Simulation summary

PBE predicts that a Hf substitutional on vanadium (Hf_V) in vanadium dioxide(R) (1/8 substitution) has a cell length a of 4.615 angstrom, a c lattice constant of 2.901 angstrom, a mean dopant–neighbour distance over the 6 closest atoms of 2.074 angstrom and a volumetric strain based on volume per atom of 3.620 %.

PBEsol predicts that a Ba substitutional on Sr (Ba_Sr) in SrHfP2 (#166) (1/7 substitution) has a cell length a of 3.860 angstrom, a c lattice constant of 20.58 angstrom, a mean dopant–neighbour distance over the 6 closest atoms of 3.036 angstrom and a volumetric strain based on volume per atom of 1.227 %.

r²SCAN+D3(BJ) predicts that Hf2ZrS4Se2 (C2/m) has a cell length a of 13.55 angstrom, a unit-cell edge length b of 3.680 angstrom, a c lattice constant of 8.745 angstrom, a ρ of 5.799 g/cc, an average distance from each atom to its closest neighbor of 2.563 angstrom and an interaxial angle β in the conventional cell of 105.3 deg.

r2SCAN gives damiaoite (PtIn2) a cell length a of 6.411 angstrom. As measured, PtIn2 (Fm-3m) has a = 6.36 Å (CaF2 type).

PBEsol gives a two-dimensional crystal of Ca2CuO2Br2 a cell length a of 3.816 angstrom and a vertical height h between the lowest and highest atoms of 5.952 angstrom.

PBEsol predicts that NbTiN2 (P3m1) has a cell length a of 3.166 angstrom and a c lattice constant of 5.678 angstrom.

r2SCAN predicts that BaLaAuSi3 (#38) has a cell length a of 4.283 angstrom, a unit-cell edge length b of 9.318 angstrom and a c lattice constant of 14.65 angstrom.

PBE gives NbAs2 (niobium diarsenide) (#12) a cell length a of 9.447 angstrom, a unit-cell edge length b of 3.415 angstrom, a c lattice constant of 7.873 angstrom, a ρ of 7.290 g/cc, an average distance from each atom to its closest neighbor of 2.630 angstrom and an interaxial angle β in the conventional cell of 119.4 deg. Measurements on it find a = 9.354, b = 3.381, c = 7.799 Å (on the paper's own axes) and a density of 7.41 g/cm³ (monoclinic).

PBE predicts that A15 Ti3Ir (Pm-3n) has a cell length a of 5.011 angstrom. As measured, Ti3Ir (Pm-3n) has a = 5.009 Å (A15).

PBEsol predicts that a two-dimensional crystal of HfSnS4 has a cell length a of 3.612 angstrom, a unit-cell edge length b of 6.342 angstrom and a vertical height h between the lowest and highest atoms of 2.925 angstrom.

PBEsol predicts that SnGeSeTe (#160) has a cell length a of 4.175 angstrom, a c lattice constant of 20.85 angstrom, a ρ of 6.299 g/cc, an average distance from each atom to its closest neighbor of 2.849 angstrom and a shortest interatomic distance of 2.848 angstrom.

LDA gives Hf3ZrO8 (P-4m2) a cell length a of 3.542 angstrom and a c lattice constant of 10.18 angstrom.

PBE gives an In substitutional on Zn (In_Zn) in PdZnAl4 (#23) (-1.2% (100) epitaxial strain, dopant fraction 1/4) a cell length a of 4.961 angstrom, a unit-cell edge length b of 6.162 angstrom, a c lattice constant of 6.401 angstrom, a mean dopant–neighbour distance over the 10 closest atoms of 2.750 angstrom and a volumetric strain based on volume per atom of 1.640 %.

r2SCAN predicts that Rh3Al (P63/mmc) has a cell length a of 5.405 angstrom, a c lattice constant of 4.333 angstrom, a ρ of 10.17 g/cc, an average distance from each atom to its closest neighbor of 2.666 angstrom and a shortest interatomic distance of 2.666 angstrom. As measured, Rh3Al (phase not stated) has a density of 10.089 g/cm³ (X-ray).

PBEsol gives a sheet of BN a cell length a of 2.504 angstrom and a vertical height h between the lowest and highest atoms of 0.000 angstrom.

r2SCAN predicts that K2PdC2 (#164) has a cell length a of 5.113 angstrom and a c lattice constant of 5.260 angstrom. In experiments on K2PdC2 (P-3m1), a = 5.076 Å (4 K, neutron powder diffraction).